Computed values

Q: What does PBE+D3 give for the (10-10) surface of wurtzite ZnO (P63mc) (5.6 Å film)?
A: The specific surface energy is 1.29 J/m^2.

Q: What does DFT (LDA) give for a nanosheet of BiSbTe3 (#160) (1 monolayer)?
A: The CBM depth below vacuum is 4.57 eV.

Q: What does r2SCAN+D3(BJ) give for a nanosheet of VSe2 (#164) (1 monolayer)?
A: The energy of cleavage is 0.46 J/m^2.

Q: What does DFT-r2SCAN give for the neutral oxygen self-interstitial in CuO (#131) (oxygen-rich, 32 atoms/cell)?
A: The ΔE_f is 1.78 eV.

Q: What does optB88-vdW give for dhcp Pd (0001) (#194) (4.5 Å thick layer)?
A: The work function Φ is 5.53 eV.
In the lab, Pd (fcc, Fm-3m) shows a work function of 5.12 eV.

Task: estimate the MEAM (force field) result for the (001) surface of fcc Ir (Fm-3m) (7.7 Å film).
Answer: specific surface energy 2.91 J/m^2

Q: What does DFT (LDA) give for a sheet of α-GeSe (Pnma) (4 layers)?
A: The calculated direct band gap is 0.521 eV.
As measured, GeSe (Pnma) has a smallest direct gap of 1.52 eV (nanostructure, 4 layers, diffuse reflectance).

Q: What does DFT-PBE give for ZrTiSi2 (100) (#31) (5.6 Å thick layer)?
A: The work function Φ is 3.87 eV.

Task: estimate the DFT-PBEsol result for HgP4 (010) (#14) (13.0 Å thick layer).
Answer: specific surface energy 0.65 J/m^2

Q: What does DFT-r2SCAN give for ScGaO3 (R3c) (remark: doubtful: it includes the strain energy of another functional's geometry)?
A: The enthalpy of mixing ΔH_mix from the R-3c end members Sc2O3 and Ga2O3 is 28.99 meV atom⁻¹.

Q: What does DFT-PBEsol give for the (11-20) surface of PdAu (R-3m) (10.1 Å film)?
A: The work function Φ is 5.15 eV.

Q: What does DFT-PBE give for Ba2HfO4 (001) (#139) (13.5 Å thick layer)?
A: The mean distance to the closest neighbouring atom is 2.291 Å, the extent of the slab's atomic coordinates along the surface normal is 10.99 Å and the shortest interatomic distance is 2.068 Å.

Task: estimate the DFT-r2SCAN result for TiN.
Answer: compression modulus 297 GPa
Measurements on it find a bulk modulus of 288 GPa (rock salt (B1)).

Q: What does WC give for the (001) surface of W2MoSi6 (C2/m) (8.9 Å film)?
A: The work function Φ is 3.94 eV.

Task: estimate the revTPSS result for strontium on the barium site in BaAlSi (#187) (substituted fraction x = 1/8).
Answer: electronic density of states near the Fermi level (within about 0.4 eV) 0.511 states/eV per atom

Q: What does DFT-PBEsol give for B2 CoFe (110) (#221) (15.8 Å thick layer)?
A: The electronic density of states near the Fermi level (within about 0.2 eV) is 0.696 states/eV per atom, the spin polarisation in the vicinity of the Fermi level is -55.06 % and the highest spin magnetic moment among all atomic sites is 2.836 Bohr magnetons.

Task: estimate the DFT-PBE result for the neutral oxygen self-interstitial in RuO2 (#136) (ruthenium-rich, 24 atoms/cell) (remark: doubtful: it includes the strain energy of another functional's geometry).
Answer: ΔE_f 4.88 eV

Task: estimate the DFT (LDA) result for In4Ga4AsP7 (#6).
Answer: CBM effective mass 0.06 m₀

Q: What does mBJ give for GeSiN2O (#8)?
A: The calculated energy band gap is 4.99 eV.

Q: What does DFT-PBEsol give for alpha-CsCl?
A: The unit-cell parameter a is 4.068 Å, the volumetric mass density is 4.152 g cm⁻³, the mean distance to the closest neighbouring atom is 3.523 Å and the mean interatomic distance between chlorine and its 8 nearest neighbouring atoms is 3.523 Å.
In experiments on CsCl (Pm-3m), a = 4.12 Å (CsCl structure, 293 K) and the density is 3.988 g/cm³ (single crystal, 298 K).

Q: What does DFT-r2SCAN give for a neutral oxygen vacancy defect (next to 2 Ge and 1 Si) in GeSiO4 (#113) (24-atom cell, μ_i = μ_i(pure element)) (remark: doubtful: it includes the strain energy of another functional's geometry)?
A: The ΔE_f is 5.19 eV.

Task: estimate the DFT-r2SCAN result for CaMoO4 (#88).
Answer: formation enthalpy -2.76 eV/atom
When it is measured, the formation enthalpy is -1546 kJ/mol (298 K, Kubaschewski's thermochemical tables).

Q: What does TPSS give for Al4Sb3N (P-43m)?
A: The electronic density of states near the Fermi level (within about 0.4 eV) is 0.355 states/eV per atom.

Task: estimate the DFT-PBE result for SnSi3 (100) (#51) (4.0 Å film with H-terminated surfaces).
Answer: slab thickness between the outermost non-H nuclei 2.207 Å and minimum interatomic distance excluding H atoms 2.351 Å

Q: What does EAM (force field) give for alpha-Fe (001) (4.3 Å thick layer)?
A: The specific surface energy is 2.47 J/m^2.
Measurements on Fe (δ, Im-3m) find a mean surface energy of 1.91 J/m² (at melting point, in argon, zero creep).

Task: estimate the EAM (force field) result for Fe2Co5 (100) (#12) (8.1 Å thick layer).
Answer: specific surface energy 1.98 J/m^2

Task: estimate the DFT-PBE result for In2GaAlSb3As (#8).
Answer: formation enthalpy -0.16 eV/atom

Task: estimate the DFT (LDA) result for Sc5InN6 (C2/m).
Answer: calculated widest DOS gap near the Fermi level E_F 0.553 eV and calculated HOMO-LUMO energy gap ΔE_HL 0.553 eV

Task: estimate the PBE+D3(BJ) result for a neutral Si vacancy (site 2 of 2) in Si2GeN4 (P21/m) (42-atom cell, from the pure elements) (remark: doubtful: it includes the strain energy of another functional's geometry).
Answer: ΔE_f 11.69 eV

Task: estimate the r2SCANh result for a nanosheet of ZrSSe (#8) (1 monolayer).
Answer: calculated energy band gap 1.63 eV
When bulk ZrSSe (alloy, P-3m1) is measured, the band gap is 1.32 eV (optical absorption).

Task: estimate the DFT-PBEsol result for a neutral bismuth vacancy defect (site 2 of 2) in a sheet of Bi2InSbTe6 (20-atom cell, μ_i = μ_i(pure element)).
Answer: ΔE_f 2.07 eV

Task: estimate the optB88-vdW result for a neutral nitrogen vacancy defect (next to 3 Ti and 3 Zr) in ZrTi2N3 (#164) (24-atom supercell).
Answer: electronic density of states near the Fermi level (within about 0.4 eV) 0.418 states/eV per atom